Ti2CO2 (No. 139); r2SCAN+rVV10 (remark: without LO-TO splitting); ω_max(Γ) 750 cm-1
Ru5Ni (No. 187); r²SCAN; density of states within about 0.2 eV of the Fermi energy 0.947 states/eV per atom
In5GaTe4Se2, free-standing 2D crystal; GLLB-SC; calculated VBM–CBM gap 2.72 eV
Ge2CO2 (No. 119), -3% biaxial strain in the (001) plane; HSE06@PBE; calculated minimum vertical band gap 2.897 eV
ferroelectric LiTaO3 (R3c), +0.5% uniaxial strain along [11-20]; CHGNet 0.3.0 (machine-learned potential); atomic volume 11.0 Å3/atom; vs lab value: unstrained LiTaO3 (R3c): volume 10.57 Å³/atom (293 K, diffraction)
ceria (cerium dioxide), +1% biaxial strain in the (111) plane; LAK; strain energy per atom 1.397 meV atom⁻¹; average in-plane stress (tensile positive) 1.960 GPa
AgBiV2O7 (No. 5); PBEsol; E_f -1.85 eV per atom
CrBiO4 (No. 63); PBE; E_f -1.35 eV per atom